[DFT-PBEsol] Mg3Y3Zn2Al (space group P-62m): density of states within about 0.2 eV of the Fermi level = 0.597 states/eV per atom
[DFT-r2SCAN] L21 TiCo2Sn: density of states within about 0.2 eV of the Fermi level = 0.216 states/eV per atom, mean Fermi velocity = 4.447 10⁵ m/s, spin polarisation near the Fermi level = 98.67 %, largest spin moment on one atom = 1.242 μB [measured: ordered moment 1.03 μB (for Co, Moment per Co)]
[PET-MAD-S 1.6 (machine-learned potential)] CsTl2InBr4 (space group P2/m): bulk modulus = 17 GPa
[DFT-PBEsol] Sr4SeS5 (space group Cm): formation energy = -1.64 eV per atom
[DFT (LDA)] Tl2PtIBr5 (space group I4mm): formation energy = -0.80 eV per atom
[r²SCAN+D3(BJ)] AlGaTa2O8 (space group Cm) (remark: doubtful): hole mass (harmonic mean over directions) = 2.868 m_e
[DFT-PBEsol] Ba2BiSbO6 (space group R-3), +1% biaxial strain in the (0001) plane: volume = 15.7 Å³ per atom [measured: unstrained Ba2BiSbO6 (R-3): volume 15.66 Å³/atom (diffraction)]
[DFT-PBEsol] Sr4O2SBr2 (space group C2/m) (remark: without LO-TO splitting): highest zone-center phonon frequency = 483 cm⁻¹
[DFT-PBEsol] BaB2GeO6 (space group R-3): bulk modulus = 119 GPa
[DFT-HSE06] InBSb2 (space group P-4m2), -2% [100] uniaxial strain: calculated band gap = 0.00 eV
[DFT-PBEsol] CsRbLi2Br2Cl2 (space group Amm2): volume = 29.9 Å³ per atom
[DFT-PBEsol] Y2Se3 (space group Fddd) (remark: without LO-TO splitting): highest zone-center phonon frequency = 226 cm⁻¹
[DFT-r2SCAN] AuSn2 (space group C2/c): volume = 23.9 Å³ per atom [measured: AuSn2 (Pbca): volume 23.72 Å³/atom (diffraction)]
[SCAN] Ru3InSi2 (space group P4/mmm): density of states within about 0.2 eV of the Fermi level = 0.441 states/eV per atom
[DFT-PBEsol] MgCd2S2Te (space group P3m1): lowest optical phonon at the zone centre (negative if imaginary) = 31.68 cm⁻¹
[rMS-RPBEl] LaPtSn (space group P-6m2), -3.6% biaxial strain in the (11-20) plane, other dimensions held: density of states within about 0.2 eV of the Fermi level = 0.502 states/eV per atom, mean Fermi velocity = 4.464 10⁵ m/s, energy relative to the unstrained cell = 39.62 meV/atom, mean in-plane stress, positive in tension = -7.749 GPa
[BEEF-vdW] SnGeSeTe (space group R3m): lowest optical phonon at the zone centre (negative if imaginary) = 51.24 cm⁻¹
[DFT-r2SCAN] MgSiO3 (space group R3c): hole mass (harmonic mean over directions) = 1.786 m_e, shear modulus (Hill average) = 157.8 GPa, Young's modulus (Hill average) = 389.9 GPa, elastic constant C11 = 503.5 GPa, elastic constant C12 = 166.2 GPa [measured: MgSiO3 (perovskite (GdFeO3 type), Pnma): shear modulus 184.2 GPa (Hill average); MgSiO3 (phase not stated): Young's modulus 90 GPa (ceramic)]
[DFT-r2SCAN] Mo4WRu3 (space group P4/mmm): formation energy = 0.23 eV per atom
[DFT-r2SCAN] Ca2AuPd (space group P4/mmm): resistivity at 300 K = 11.0 μΩ cm
[AM05] Mg2ZnC3N6 (space group C2/m), under 16 GPa pressure: mean electronic relative permittivity = 4.055, long-wavelength refractive index (mean over directions) = 2.014
[r²SCAN+D3(BJ)-ATM] Zr3TiV4Ge4 (space group I4mm): formation energy = -0.73 eV per atom
[DFT-PBEsol] Li3PSe4 (space group P-43m): mean electron effective mass = 0.74 electron masses
[DFT (LDA)] ordered Sn0.25Si0.125Ge0.625 (space group Cm) (remark: doubtful: the gap is so narrow that the bands may be crossed or inverted): calculated band gap = 0.03 eV